Simulation summary

| Formula | Symmetry | System | Method | Remark | Result | experimental value |
|---|---|---|---|---|---|---|
| PdNiCu (110) surface | I4mm | 9.4 Å film | DFT (PBEsol) | - | computed electronic band gap 0.00 eV | - |
| Li$_5$Tl$_2$ | R$\bar{3}$m | neutral V$_\text{Li}$ center (site 1 of 3), 28-atom cell | DFT (PBEsol) | - | density of states N(E) averaged over approximately E$_F$ ± 0.4 eV 0.356 states/eV per atom | - |
| Ti$_2$In$_5$ | P4/mbm | - | BLYP | - | density of states N(E) averaged over approximately E$_F$ ± 0.4 eV 0.768 states/eV per atom | - |
| Mg5Ag4Zn | P4/mmm | (101) surface, 9.8 Å film | r2SCAN meta-GGA | - | work function 3.71 eV | - |
| Co$_3$Cu$_4$Al$_7$ | P4/mmm | Zn$_\text{Al}$ center (site 1 of 4), 7.14% Zn | DFT (PBEsol) | - | lattice parameter along the a axis 2.878 Å; c 20.53 Å; mean dopant–neighbour distance over the 14 closest atoms 2.664 Å; relative change in volume per atom -0.201 % | - |
| Ba$_2$RuFeO$_6$ | Fm$\bar{3}$m | F$_\text{O}$ center, 1 in 24 | DFT (PBEsol) | not the ground state; doubtful | density of states N(E) averaged over approximately E$_F$ ± 0.4 eV 0.453 states/eV per atom; spin polarisation near the Fermi level 40.77 %; largest local spin magnetic moment μ$_{spin}$ 3.564 μB | - |
| ordered W$_{0.25}$Mo$_{0.75}$Se$_{1.25}$Te$_{0.75}$ | Pm | neutral W$_\text{Te}$ center (site 3 of 3), 24-atom cell, from the pure elements | rVV10 | doubtful | E$_{form}$ 4.65 eV | - |
| ordered Mg$_{0.25}$Cd$_{0.75}$S$_{0.75}$Se$_{0.25}$ | P3m1 | neutral V$_\text{Cd}$ center (site 3 of 3), 32-atom cell, from the pure elements | r2SCAN meta-GGA | - | E$_{form}$ 3.96 eV | - |
| Fe$_{12}$Ga$_3$Ge | Imm2 | - | r2SCAN meta-GGA | doubtful: it includes the strain energy of another functional's geometry | ΔH$_{mix}$ relative to Fe$_3$Ge (P63/mmc) and Fe$_3$Ga (P63/mmc) -2.481 meV atom⁻¹ | - |
| ZrTe2 | P63mc | Y substituting for Zr, 12.5% Y | r2SCAN+D3(BJ) | - | lattice parameter along the a axis 4.025 Å; c 13.60 Å; mean dopant–neighbour distance over the 6 closest atoms 3.005 Å; relative change in volume per atom 0.984 % | - |
| Ti$_5$V$_3$N$_2$ | I4/mmm | - | WC | - | density of states N(E) averaged over approximately E$_F$ ± 0.4 eV 0.832 states/eV per atom | - |
| Mn2Co4SnPb | P4/mmm | - | WC | doubtful: it includes the strain energy of another functional's geometry | ΔH$_{mix}$ relative to MnCo$_2$Sn (Fm$\bar{3}$m) and MnCo$_2$Pb (Fm$\bar{3}$m) 1.004 meV atom⁻¹ | - |
| RuRh2Ga3 | P-3m1 | - | SevenNet-l3i5 (machine-learned potential) | - | bulk modulus B$_0$ 188 GPa | - |
| Sc$_2$HfIn$_3$ (110) surface | P4/mmm | 4.5 Å film | r2SCAN meta-GGA | - | surface energy per unit area 1.15 J/m^2 | - |
| ZrTi$_6$Sn$_4$ | C2/m | - | r2SCAN meta-GGA | - | density of states N(E) averaged over approximately E$_F$ ± 0.4 eV 0.976 states/eV per atom | - |
| Sc$_2$SbS (10$\bar{1}$0) surface | R$\bar{3}$m | 9.9 Å film | DFT (PBEsol) | - | surface energy per unit area 1.20 J/m^2 | - |
| Cu$_5$Hg$_2$Al | Fmmm | - | PET-OMAD-S (machine-learned potential) | doubtful | cell volume per atom 13.8 Å³/atom | - |
| ordered Mg$_{0.25}$Zn$_{0.75}$S$_{0.5}$Te$_{0.5}$ | Pm | - | B3PW91 | - | computed widest gap in the density of states around E$_F$ 2.037 eV; computed energy of the lowest unoccupied state relative to the highest occupied state 2.037 eV | - |
| CsK$_2$CdF$_5$ | Immm | neutral V$_\text{F}$ center (next to 1 Cd), 36-atom cell | r2SCAN meta-GGA | - | cell spin magnetic moment 1 μB; largest local spin magnetic moment μ$_{spin}$ 0.121 μB | - |
| copper cobalt tin selenide | I$\bar{4}$2m | Pb$_\text{Cu}$ center, 1 in 8 | DFT (PBEsol) | - | substitution energy E$_{sub}$ 0.68 eV | - |
| 6H-barium ruthenate | P6$_3$/mmc | Mn$_\text{Ru}$ center (site 2 of 2), 1 in 6 | DFT (PBEsol) | doubtful: the run may have ended in a false, metastable or unconverged electronic or spin state | spin polarisation near the Fermi level -6.20 %; cell spin magnetic moment 0.843 μB | - |
| Hf$_2$TiCrN$_4$ (100) surface | I$\bar{4}$m2 | 8.8 Å film | DFT (PBEsol) | - | work function 2.85 eV | - |
| MgPt4Zn3 | I4/mmm | Sn substituting for Zn (next to 4 Mg and 8 Pt), 1 in 15 | DFT (PBEsol) | doubtful | density of states N(E) averaged over approximately E$_F$ ± 0.4 eV 0.236 states/eV per atom | - |
| SrMoF6 | P312 | - | LC-ωPBE | - | computed energy of the lowest unoccupied state relative to the highest occupied state 8.566 eV; largest local spin magnetic moment μ$_{spin}$ 1.302 μB | - |
| B1 indium arsenide | - | - | WC | - | computed electronic band gap 0.00 eV | InAs (phase not stated): band gap 0.36 eV (300 K, thermal band gap) |
| CaIr$_2$SiGe | I4mm | neutral V$_\text{Ca}$ center, 25-atom cell, from the pure elements | DFT (PBEsol) | - | E$_{form}$ 3.55 eV | - |
| proustite silver thioarsenite | - | - | AM05 | doubtful: it includes the strain energy of another functional's geometry | formation enthalpy -0.04 eV per atom | formation enthalpy -111 kJ/mol, or -0.165 eV per atom (by high-temperature calorimetry) |
| epsilon-ditungsten carbide | - | Se$_\text{C}$ center (site 1 of 2), 1 in 9 | r2SCAN meta-GGA | - | substitution energy E$_{sub}$ 5.01 eV | - |
| vanadium nitride (110) surface | I4$_1$md | 4.7 Å film | HSE06 hybrid DFT | - | computed E$_g$^dir 0.811 eV | - |
| ordered PuAs$_{0.25}$P$_{0.75}$ | Pm$\bar{3}$m | - | SevenNet-0 (machine-learned potential) | - | cell volume per atom 23.5 Å³/atom | - |
| La2Ti2SiO9 | C2/m | Cd substituting for Ti (site 1 of 2), 1 in 4 | HSE06 hybrid DFT | - | substitution energy E$_{sub}$ 11.30 eV | - |
| NaCl-type hafnium carbide | - | F$_\text{C}$ center, 6.25% F | HSE12s | - | density of states N(E) averaged over approximately E$_F$ ± 0.4 eV 0.152 states/eV per atom | - |